First-principles data

crystal & space group & theory & remark & result & observed \\
\hline
Rb2SeBr6 & Fm-3m & HSE06 & - & calculated least direct gap 2.68 eV; calculated band gap with spin-orbit coupling 2.28 eV; calculated least direct gap with spin-orbit coupling 2.55 eV & - \\
Ruddlesden-Popper Sr2ZrO4 & - & HSE06 & - & calculated least direct gap 4.95 eV; calculated band gap with spin-orbit coupling 4.73 eV & - \\
Cs3Cu2F7 & I4/mmm & HSE06 & - & calculated least direct gap 3.85 eV & - \\
C3H4Cl2N4O4 & Cc & HSE06 & - & calculated least direct gap 3.23 eV; calculated band gap with spin-orbit coupling 3.18 eV & - \\
CsTl2WBr8 & P2/m & HSE06 & - & calculated least direct gap 0.23 eV & - \\
K2SiSeS2 & C2/m & HSE06 & - & calculated least direct gap 3.58 eV; calculated band gap with spin-orbit coupling 3.53 eV & - \\
Cs2TiTa6O18 & P-3m1 & r2SCAN & - & calculated least direct gap 3.46 eV; calculated band gap with spin-orbit coupling 3.39 eV & - \\
Cs2K2SI2 & I4/mmm & r2SCAN+rVV10 & - & calculated least direct gap 1.89 eV; calculated band gap with spin-orbit coupling 1.87 eV & - \\
Sm2Te3 & Pnma & HSE06 & 4f levels left out & calculated least direct gap 0.38 eV & band gap = 0.7 eV \\
Na3SiO3(OH)·H2O & P21/c & HSE06 & - & calculated least direct gap 5.78 eV; calculated band gap with spin-orbit coupling 5.76 eV & - \\
Mg2GaTaN4 & Pmn21 & HSE06 & - & calculated least direct gap 4.50 eV; calculated band gap with spin-orbit coupling 4.32 eV; calculated least direct gap with spin-orbit coupling 4.47 eV & - \\
Pb3Mn2PaO9 & P-3m1 & HSE06 & - & calculated least direct gap 0.55 eV & - \\
BaMn2(P2O7)2 & P-1 & HSE06 & - & calculated least direct gap 3.27 eV & - \\
Na3GdMn3O3(AsO4)3 & P63/m & HSE06 & - & calculated least direct gap 3.14 eV & - \\
CsK2Sc(PO4)2 & P-3m1 & HSE06 & - & calculated least direct gap 6.28 eV; calculated band gap with spin-orbit coupling 6.14 eV & - \\
LaYO3 & C2 & HSE06 & - & calculated least direct gap 5.00 eV; calculated band gap with spin-orbit coupling 4.83 eV & - \\